Q: What does PET-MAD-S 1.6+D3(BJ) (machine-learned potential) give for tetragonal Fr$_{3}$LaF$_{6}$ (I4/m)?
A: The mean atomic volume is 26.8 A^3/atom.

Task: estimate the DFT-HSE06 result for tetragonal Mo$_{4}$Ru$_{3}$Al (P4/mmm).
Answer: mean atomic volume 14.5 A^3/atom

In the lab, SiC (R3m) shows a volume of 10.35 Å³/atom (diffraction).
Task: estimate the WC result for orthorhombic SiC (Imm2).
Answer: mean atomic volume 11.5 A^3/atom

Q: What does DFT-PBEsol give for AlNbO4 (F-43m)?
A: The mean atomic volume is 23.7 A^3/atom.

Q: What does DFT-HSE06 give for chalcopyrite CdSnAs$_{2}$?
A: The mean atomic volume is 28.4 A^3/atom.

Q: What does PET-OMAD-S (machine-learned potential) give for cubic NaAg$_{3}$ZrSe$_{4}$ (P$\bar{4}$3m) (-1% biaxial strain in the (111) plane)?
A: The mean atomic volume is 26.7 A^3/atom.

Q: What does DFT-PBEsol give for cubic Ba$_{2}$OsH$_{6}$ (Fm$\bar{3}$m)?
A: The mean atomic volume is 14.0 A^3/atom.

Q: What does DFT-HSE06 give for tetragonal La$_{4}$Y$_{4}$Bi$_{3}$Sb (I4mm)?
A: The mean atomic volume is 32.2 A^3/atom.

Q: What does PET-MAD-S 1.6 (machine-learned potential) give for tetragonal AlNb$_{4}$ (I4/m)?
A: The mean atomic volume is 17.8 A^3/atom.

Task: estimate the AM05 result for MgPtNiZn (I-4m2).
Answer: mean atomic volume 13.5 A^3/atom

Task: estimate the DFT-HSE06 result for hexagonal NbPdGe (P6$_{3}$/mmc).
Answer: mean atomic volume 15.7 A^3/atom

Q: What does DFT (LDA) give for NaCl-type BaO?
A: The mean atomic volume is 20.1 A^3/atom.

Task: estimate the DFT-PBEsol result for orthorhombic FeP$_{2}$ (Immm).
Answer: mean atomic volume 12.4 A^3/atom

Task: estimate the r2SCAN+D3(BJ)-ATM result for trigonal Be$_{2}$CdZnTe$_{4}$ (P3m1).
Answer: mean atomic volume 26.7 A^3/atom

Q: What does HISS give for rhombohedral Mg$_{2}$LaNbO$_{6}$ (R3)?
A: The mean atomic volume is 11.9 A^3/atom.

Q: What does PET-OMAD-S (machine-learned potential) give for VAu (P21/m)?
A: The mean atomic volume is 15.1 A^3/atom.

Q: What does DFT-HSE06 give for Ga7N3Sb2As2 (P1)?
A: The mean atomic volume is 18.2 A^3/atom.

Q: What does rMS-RPBEl give for monoclinic InAu$_{2}$Sb (Pm)?
A: The mean atomic volume is 21.7 A^3/atom.

Q: What does DFT-PBEsol give for LaC3O6H3 (R3m)?
A: The mean atomic volume is 10.5 A^3/atom.

Measurements on CsB2NbO6 (Pmn21) find a volume of 14.58 Å³/atom (diffraction).
Task: estimate the r2SCAN+D3(BJ)-ATM result for rhombohedral CsB$_{2}$NbO$_{6}$ (R$\bar{3}$m).
Answer: mean atomic volume 14.1 A^3/atom

In experiments on Sn (I41/amd), the volume is 27.06 Å³/atom (298 K, diffraction).
Q: What does DFT-HSE06 give for orthorhombic Sn (Fmmm)?
A: The mean atomic volume is 26.9 A^3/atom.

Q: What does vdW-DF3-opt1 give for trigonal HfZrSe$_{2}$Te$_{2}$ (P$\bar{3}$m1) (-0.5% biaxial strain in the (0001) plane)?
A: The mean atomic volume is 26.7 A^3/atom.

Q: What does DFT (LDA) give for monoclinic Ba$_{2}$Nb$_{2}$O$_{7}$ (C2/m)?
A: The mean atomic volume is 19.5 A^3/atom.

Task: estimate the HSE12 result for rhombohedral SrMgNiGa (R3m).
Answer: mean atomic volume 23.5 A^3/atom